At the r²SCAN+rVV10 level, SrNiAs2 (space group Cmcm, no. 63) shows a bulk modulus B_0 of 82 GPa.
At the DFT-r2SCAN level, PaSc3Os4 (space group Im-3m, no. 229) shows a bulk modulus B_0 of 189 GPa.
At the r²SCAN+rVV10 level, zinc-blende gallium(III) arsenide (space group F-43m, no. 216) shows a bulk modulus B_0 of 75 GPa. Measurements on GaAs (F-43m) find a bulk modulus of 75.4 GPa (single crystal, 298 K, from single-crystal elastic constants).
According to DFT-r2SCAN, DyTcFe (space group Imma, no. 74) has a bulk modulus B_0 of 130 GPa.
According to r²SCAN+rVV10, NdYI3 (space group C2/m, no. 12) has a bulk modulus B_0 of 20 GPa.
At the DFT-r2SCAN level, Sc4AsS2 (space group Cmcm, no. 63) shows a bulk modulus B_0 of 98 GPa.
According to r²SCAN+rVV10, LiMg2GaSe4 (space group I-42m, no. 121) has a bulk modulus B_0 of 45 GPa.
At the r²SCAN+rVV10 level, LiSnAs (space group R-3m) shows a bulk modulus B_0 of 44 GPa.
At the DFT-r2SCAN level, CsNdZnTe3 (space group Cmcm, no. 63) shows a bulk modulus B_0 of 19 GPa.
According to r²SCAN+rVV10, RhSbSe (space group P213, no. 198) has a bulk modulus B_0 of 128 GPa.
At the DFT-r2SCAN level, ScGaN2 (space group Pmc21) shows a bulk modulus B_0 of 161 GPa.
According to r²SCAN+rVV10, B1 strontium sulphide has a bulk modulus B_0 of 54 GPa. Experimentally, it has a bulk modulus of 58 GPa.
According to DFT-r2SCAN, FePt5Ga2 (space group Cmmm) has a bulk modulus B_0 of 221 GPa.
At the r²SCAN+rVV10 level, Sc4Al4O11 (space group P1) shows a bulk modulus B_0 of 212 GPa.
At the r²SCAN+U level, tetragonal spinel copper(II) chromite shows a bulk modulus B_0 of 188 GPa. Experiment gives it a bulk modulus of 152 GPa (powder, 300 K, diamond-cell X-ray diffraction in helium).
According to DFT-r2SCAN, InGeO2 (space group R-3m, no. 166) has a bulk modulus B_0 of 122 GPa.
According to r²SCAN+U, Fe5(PO4)4 (space group P-1, no. 2) has a bulk modulus B_0 of 80 GPa.
According to DFT-r2SCAN, Ir2TiAl (space group I4/mmm, no. 139) has a bulk modulus B_0 of 251 GPa.
At the DFT-r2SCAN level, Zn2GaO2N (space group Cmc21, no. 36) shows a bulk modulus B_0 of 160 GPa.
At the DFT-r2SCAN level, Sr3CuZn2 (space group Pnma) shows a bulk modulus B_0 of 26 GPa.
At the r²SCAN+rVV10 level, Sc4Sb3Se (space group Cmmm) shows a bulk modulus B_0 of 75 GPa.
At the DFT-r2SCAN level, TlCu4S3 (space group P4/mmm, no. 123) shows a bulk modulus B_0 of 56 GPa.
At the DFT-r2SCAN level, SrCu2GeSe4 (space group Ama2) shows a bulk modulus B_0 of 47 GPa.
At the DFT-r2SCAN level, Sr2ScO3 (space group Immm, no. 71) shows a bulk modulus B_0 of 114 GPa.
According to r²SCAN+rVV10, YCuW2O8 (space group P2/c, no. 13) has a bulk modulus B_0 of 108 GPa.
According to DFT-r2SCAN, γ-Y2Si2O7 (space group P21/c) has a bulk modulus B_0 of 144 GPa. In experiments on Y2Si2O7 (P21/c), the bulk modulus is 112 GPa (γ, ceramic).
At the r²SCAN+rVV10 level, Zr2ZnAl3 (space group P63/mmc) shows a bulk modulus B_0 of 121 GPa.
According to r²SCAN+U, alpha-copper(II) orthovanadate has a bulk modulus B_0 of 65 GPa. In the lab, it shows a bulk modulus of 52 GPa (high-pressure synchrotron X-ray diffraction).
At the DFT-PBEsol level, YGe2 (space group Cmmm, no. 65) shows a bulk modulus B_0 of 79 GPa.
According to DFT-r2SCAN, Fe4Ge (space group I4/m, no. 87) has a bulk modulus B_0 of 154 GPa.
According to r²SCAN+rVV10, Na2PdS2 (space group Cmc21, no. 36) has a bulk modulus B_0 of 46 GPa.
At the r²SCAN+rVV10 level, zinc-blende gallium antimonide shows a bulk modulus B_0 of 56 GPa. Measurements on it find a bulk modulus of 56.3 GPa (zincblende).